DFT results

Within r²SCAN, rhombohedral Mg2CdZnO4 [#160] is found to have a wavenumber of the lowest-lying optical phonon at the Brillouin zone centre (negative if imaginary) of 99.23 1/cm, an isotropic average of the lattice thermal conductivity tensor at 300 K of 6.134 W/mK, a lattice thermal conductivity perpendicular to the c axis at 300 K of 7.338 W/mK and an average lattice thermal conductivity of the isotopically pure crystal at 300 K of 6.252 W/mK.
Within PET-OMAD-S (machine-learned potential), tetragonal ScPdIn5 [#123] is found to have a wavenumber of the lowest-lying optical phonon at the Brillouin zone centre (negative if imaginary) of 70.73 1/cm.
hexagonal BaNi3Ga2 [#191] was studied in r²SCAN, where its wavenumber of the lowest-lying optical phonon at the Brillouin zone centre (negative if imaginary) equals 22.81 1/cm, its phonon-limited basal-plane resistivity at 300 K equals 48.46 μΩ cm, its phonon resistivity ρ_ph parallel to c at T = 300 K equals 9.728 μΩ cm, its electron-phonon coupling parameter equals 0.268 and its conduction-electron mean free path at 300 K equals 9.155 nm.
tetragonal lead tetrachloride (PbCl4) [#121] (at 4.5 GPa) was studied in PBEsol+D3(BJ), where its wavenumber of the lowest-lying optical phonon at the Brillouin zone centre (negative if imaginary) equals 40.31 1/cm.
Within r²SCAN, Sc2Se [P63mc] (on the lattice of Sc2S) is found to have a wavenumber of the lowest-lying optical phonon at the Brillouin zone centre (negative if imaginary) of 66.00 1/cm.
β1-trinickel silicide was studied in r²SCAN, where its wavenumber of the lowest-lying optical phonon at the Brillouin zone centre (negative if imaginary) equals 211.3 1/cm.
Within r²SCAN, tetragonal Ta2Ti2GeSi [#99] (+1.5% shear strain between [110] and [001]) is found to have a wavenumber of the lowest-lying optical phonon at the Brillouin zone centre (negative if imaginary) of 76.68 1/cm.
Ge2S3Se [Pm] was studied in rVV10, where its wavenumber of the lowest-lying optical phonon at the Brillouin zone centre (negative if imaginary) equals 83.27 1/cm.
tetragonal cadmium silicon phosphide (CdSiP2) [#122] (+1% biaxial strain in the (100) plane) was studied in r²SCAN, where its wavenumber of the lowest-lying optical phonon at the Brillouin zone centre (negative if imaginary) equals 70.10 1/cm, its relative permittivity ε_r (electronic contribution, averaged over directions) equals 9.644 and its orientationally averaged refractive index in the long-wavelength limit equals 3.106. In the lab, unstrained CdSiP2 (I-42d) shows a refractive index of 3.11 (at 1064 nm, along c, quoted index for the pump beam).
Within r2SCAN+D3(BJ), Zn2SiGeSe6 [R3] is found to have a wavenumber of the lowest-lying optical phonon at the Brillouin zone centre (negative if imaginary) of 61.31 1/cm.
rhombohedral Ge6SiC [#160] (+1% uniaxial strain along [0001], other dimensions held) was studied in r²SCAN, where its wavenumber of the lowest-lying optical phonon at the Brillouin zone centre (negative if imaginary) equals 60.27 1/cm.
trigonal In8P7As [#156] was studied in r²SCAN, where its wavenumber of the lowest-lying optical phonon at the Brillouin zone centre (negative if imaginary) equals 26.53 1/cm, its isotropic average of the lattice thermal conductivity tensor at 300 K equals 37.98 W/mK, its lattice thermal conductivity perpendicular to the c axis at 300 K equals 41.32 W/mK, its lattice thermal conductivity in the c direction at 300 K equals 31.32 W/mK and its average lattice thermal conductivity of the isotopically pure crystal at 300 K equals 38.15 W/mK.
Sr3VPO8 [R3m] (at 5 GPa) was studied in r²SCAN, where its wavenumber of the lowest-lying optical phonon at the Brillouin zone centre (negative if imaginary) equals -38.84 1/cm.
Within PET-OMAD-S (machine-learned potential), monoclinic Ag2CdSiSe3Te [#8] (+1.5% biaxial strain in the (100) plane) is found to have a wavenumber of the lowest-lying optical phonon at the Brillouin zone centre (negative if imaginary) of 32.99 1/cm.
Within PET-OMat-S+D3(BJ) (machine-learned potential), trigonal HfSnS4 [#156] (+4.5% uniaxial strain along [1-100]) is found to have a wavenumber of the lowest-lying optical phonon at the Brillouin zone centre (negative if imaginary) of 17.73 1/cm.
AgAl3P2Te2 [P-4m2] was studied in r²SCAN, where its wavenumber of the lowest-lying optical phonon at the Brillouin zone centre (negative if imaginary) equals 32.93 1/cm, its isotropic average of the lattice thermal conductivity tensor at 300 K equals 3.340 W/mK, its lattice thermal conductivity perpendicular to the c axis at 300 K equals 4.544 W/mK, its lattice thermal conductivity in the c direction at 300 K equals 0.932 W/mK and its average lattice thermal conductivity of the isotopically pure crystal at 300 K equals 3.362 W/mK.
Within PET-MAD-S 1.6 (machine-learned potential), CaScZn4 [Pmmm] (-2% biaxial strain in the (001) plane) is found to have a wavenumber of the lowest-lying optical phonon at the Brillouin zone centre (negative if imaginary) of 91.78 1/cm.
cubic MoNi2 [#227] was studied in HSEsol (remark: doubtful: a missing or small moment may come from starting with too little spin, or none), where its wavenumber of the lowest-lying optical phonon at the Brillouin zone centre (negative if imaginary) equals 148.6 1/cm.
CrB-type VB [Cmcm] (-1.6% uniaxial strain along [010]) was studied in r²SCAN, where its wavenumber of the lowest-lying optical phonon at the Brillouin zone centre (negative if imaginary) equals 282.5 1/cm.
tetragonal MgCdZn2O4 [#111] was studied in r²SCAN, where its wavenumber of the lowest-lying optical phonon at the Brillouin zone centre (negative if imaginary) equals 105.2 1/cm, its isotropic average of the lattice thermal conductivity tensor at 300 K equals 15.93 W/mK, its lattice thermal conductivity perpendicular to the c axis at 300 K equals 16.46 W/mK, its lattice thermal conductivity in the c direction at 300 K equals 14.88 W/mK and its average lattice thermal conductivity of the isotopically pure crystal at 300 K equals 16.88 W/mK.
Within MEAM (force field), Pt2Mo-type VNi2 [#71] (+0.8% biaxial strain in the (010) plane) (remark: doubtful: it relaxed to a cell whose proportions differ from the given one's by over 8%) is found to have a wavenumber of the lowest-lying optical phonon at the Brillouin zone centre (negative if imaginary) of 210.8 1/cm.
Sr2MnO2F2 [I4/mmm] (on the lattice of Sr2CuO2F2) was studied in r²SCAN, where its wavenumber of the lowest-lying optical phonon at the Brillouin zone centre (negative if imaginary) equals 126.0 1/cm.
MgCdS2 [P4/mmm] was studied in PBEsol, where its wavenumber of the lowest-lying optical phonon at the Brillouin zone centre (negative if imaginary) equals 76.71 1/cm.
monoclinic Sr2AuBiO6 [#12] (+0.8% biaxial strain in the (010) plane) was studied in PBEsol, where its wavenumber of the lowest-lying optical phonon at the Brillouin zone centre (negative if imaginary) equals 73.61 1/cm, its relative permittivity ε_r (electronic contribution, averaged over directions) equals 5.508 and its orientationally averaged refractive index in the long-wavelength limit equals 2.347.